Computed values

Task: estimate the DD-PBE0 result for CaMnGe2O7 (C2).
Answer: computed widest gap in the density of states around EF 3.058 eV, computed HOMO-LUMO energy gap ΔEHL 3.058 eV and largest local magnetic moment (spin contribution) 2.678 μB

Task: estimate the r2SCAN+D3(BJ) result for the point defect S_F in BaMgBiF (P4/nmm) (1 in 8).
Answer: computed widest gap in the density of states around EF 1.317 eV and computed HOMO-LUMO energy gap ΔEHL 0.000 eV
When undoped BaMgBiF (LaOAgS-type (1111) tetragonal, P4/nmm) is measured, the band gap is 0.9 eV (powder, diffuse reflectance).

Q: What does DD-r2SCANH give for the point defect Sb_Se (site 3 of 3) in Cd5ZnS3Se3 (R3) (1 in 12) (remark: doubtful)?
A: The computed widest gap in the density of states around EF is 0.889 eV and the computed HOMO-LUMO energy gap ΔEHL is 0.889 eV.

Task: estimate the LDA result for the neutral point defect Va_O (site 8 of 10) in Ta3NbO10 (P1) (28-atom cell).
Answer: computed widest gap in the density of states around EF 1.996 eV and computed HOMO-LUMO energy gap ΔEHL 0.482 eV

Task: estimate the HSE result for the point defect O_N in SrHN (Cmcm) (1 in 16).
Answer: computed widest gap in the density of states around EF 2.066 eV and computed HOMO-LUMO energy gap ΔEHL 0.000 eV

Q: What does HSE give for YAlGeO5 (Pbam)?
A: The computed widest gap in the density of states around EF is 5.946 eV and the computed HOMO-LUMO energy gap ΔEHL is 5.946 eV.

Task: estimate the HSE result for In3GaAl4N8 (R-3m).
Answer: computed widest gap in the density of states around EF 2.736 eV and computed HOMO-LUMO energy gap ΔEHL 2.736 eV

Task: estimate the GW (G0W0@r2SCAN) result for the neutral point defect Ge_C (site 1 of 2) in 4H-GeC (32-atom cell).
Answer: computed widest gap in the density of states around EF 1.762 eV and computed HOMO-LUMO energy gap ΔEHL 1.762 eV

Q: What does HSE give for Se substituting for P (next to 2 Al and 2 In) in InAl2P2Sb (Cm) (12.5% Se)?
A: The computed widest gap in the density of states around EF is 1.394 eV and the computed HOMO-LUMO energy gap ΔEHL is 0.000 eV.

Task: estimate the HSE result for Ga6As5Sb (Pm).
Answer: computed widest gap in the density of states around EF 0.744 eV and computed HOMO-LUMO energy gap ΔEHL 0.744 eV

Task: estimate the PBEsol+SOC result for the point defect Rh_Ni in 2H-BaNiO3 (1 in 6) (remark: doubtful: the moment doesn't fit the electron count, so bands are partly filled on this k-mesh).
Answer: computed widest gap in the density of states around EF 0.686 eV and computed HOMO-LUMO energy gap ΔEHL 0.044 eV

Q: What does revPBE0 give for the neutral point defect Se_i in CdZn5SeTe5 (Cm) (36-atom cell)?
A: The computed widest gap in the density of states around EF is 2.941 eV and the computed HOMO-LUMO energy gap ΔEHL is 2.941 eV.

Q: What does HSE give for the neutral point defect Va_Hg (site 2 of 3) in wattersite CrHg5O6 (24-atom cell)?
A: The computed widest gap in the density of states around EF is 1.889 eV and the computed HOMO-LUMO energy gap ΔEHL is 1.889 eV.

Q: What does HISS give for Na2GeSe3 (P21/c)?
A: The computed widest gap in the density of states around EF is 3.161 eV and the computed HOMO-LUMO energy gap ΔEHL is 3.161 eV.
In experiments on it, the band gap is 2.6 eV (absorption edge in optical transmission).

Task: estimate the r2SCAN0 result for Hf3Sn2S5Se5 (P3m1).
Answer: computed widest gap in the density of states around EF 1.983 eV and computed HOMO-LUMO energy gap ΔEHL 1.983 eV

Task: estimate the r2SCAN+D3(BJ)-ATM result for ZnS (Cm).
Answer: computed widest gap in the density of states around EF 2.815 eV and computed HOMO-LUMO energy gap ΔEHL 2.815 eV
When ZnS (cubic, F-43m) is measured, the band gap is 3.68 eV (298 K).

Task: estimate the HSE result for the point defect Na_Ca in CaMg3O4 (Cmmm) (1 in 6).
Answer: computed widest gap in the density of states around EF 5.853 eV and computed HOMO-LUMO energy gap ΔEHL 0.000 eV

Q: What does DSH give for YTl2InBr6 (R3)?
A: The computed widest gap in the density of states around EF is 4.627 eV and the computed HOMO-LUMO energy gap ΔEHL is 4.627 eV.

Q: What does HISS give for the point defect P_B in Mg3BN3 (P4/mmm) (1 in 8)?
A: The computed widest gap in the density of states around EF is 0.916 eV, the computed HOMO-LUMO energy gap ΔEHL is 0.000 eV and the largest local magnetic moment (spin contribution) is 0.140 μB.

Q: What does GGA-PBEsol give for the point defect Cu_Cd in Mg2CdZnS4 (I-42m) (1 in 4)?
A: The computed widest gap in the density of states around EF is 2.030 eV and the computed HOMO-LUMO energy gap ΔEHL is 0.000 eV.

Task: estimate the r2SCAN+D3(BJ) result for the point defect Te_S in InSbS (C2/m) (1 in 12).
Answer: computed widest gap in the density of states around EF 1.251 eV and computed HOMO-LUMO energy gap ΔEHL 1.251 eV

Task: estimate the HSE result for As substituting for Sb in InAl3Sb4 (I-42m) (12.5% As).
Answer: computed widest gap in the density of states around EF 1.343 eV and computed HOMO-LUMO energy gap ΔEHL 1.343 eV

Q: What does HSE give for α-AgGaO2?
A: The computed widest gap in the density of states around EF is 2.062 eV and the computed HOMO-LUMO energy gap ΔEHL is 2.062 eV.
Experimentally, it has a band gap of 2.4 eV (α).

Q: What does DD-PBE0 give for beta-InSe (P63/mmc)?
A: The computed widest gap in the density of states around EF is 1.261 eV and the computed HOMO-LUMO energy gap ΔEHL is 1.261 eV.
In experiments on InSe (P63/mmc), the band gap is 1.27 eV (300 K, optical absorption).